Simulation summary

Calculations on CuP2MoSe6 (space group C2/m) with r2SCAN+rVV10 yield a net magnetic moment μ of 0.04 Bohr magnetons per atom.
Calculations on V2Ni7 (space group C2/m) (using the Ta2Ni7 cell parameters) with GGA-PBEsol yield a reflectivity at 589 nm of 70.59 %, a RI at 589 nm of 2.955, a k at 589 nm of 4.954, a RI at 193 nm of 0.954 and a k at 193 nm of 2.129.
Calculations on CaScIn6 (space group P4/mmm) with TPSS yield an electronic DOS in a window of about ±0.2 eV centered on the Fermi energy of 0.546 states/eV per atom.
With LDA, we obtain for C34H28N4 (space group C2/m) (at 1.5 GPa) a theoretical band-gap energy of 0.75 eV.
Calculations on PdNiSi (space group P4/nmm) with PET-OMat-S (machine-learned potential) yield a cell volume per atom of 12.8 Å^3/atom.
Calculations on Ge2HCl5 (space group P2_1/c) with r²SCAN (remark: doubtful: it includes the strain energy of another functional's geometry) yield an E_f of -0.84 eV/atom.
Calculations on AlB2-type titanium diboride (space group P6/mmm) (+1.2% axial strain in the [11-20] direction) with r²SCAN yield a cell volume per atom of 8.6 Å^3/atom. Measurements on unstrained TiB2 (P6/mmm) find a volume of 8.59 Å³/atom (diffraction).
With r²SCAN, we obtain for Cs2GeI4 (space group I4/mmm) a lowest zone-center optical phonon frequency (negative if imaginary) of -46.21 cm^-1.
Calculations on Hf4Ru2NiGa (space group R-3m) with GGA-PBEsol yield an electronic DOS in a window of about ±0.2 eV centered on the Fermi energy of 0.690 states/eV per atom.
With GGA-PBEsol, we obtain for Rb2SeBr6 (space group Fm-3m) (using the Rb2SeCl6 cell parameters) a theoretical direct gap E_g,dir of 1.729 eV.
With M06-2X, we obtain for InYAl2N4 (space group P3m1) (-1.5% biaxial strain in the (0001) plane) a theoretical band-gap energy of 5.19 eV.
With GGA-PBEsol, we obtain for PbMn4Se2Te3 (space group I-4m2) an E_f of -0.02 eV/atom.
Calculations on Ag2ZnGeSe2Te2 (space group P1) with GGA-PBEsol yield an electronic DOS in a window of about ±0.4 eV centered on the Fermi energy of 0.384 states/eV per atom.
With r²SCAN, we obtain for GeO2 (germanium(IV) oxide) (space group C2/m) an E_f of -1.82 eV/atom. Experiment gives GeO2 (phase not stated) a formation enthalpy of -580 kJ/mol, or -2.004 eV/atom (298 K).
Calculations on C2Cl4N3P (space group Cmcm) (-1% axial strain in the [001] direction) with HSE06+D3 yield a theoretical band-gap energy of 4.95 eV.
Calculations on ErTl3 (space group Pm-3m) with r2SCAN+SOC yield a net magnetic moment μ of 0.00 Bohr magnetons per atom.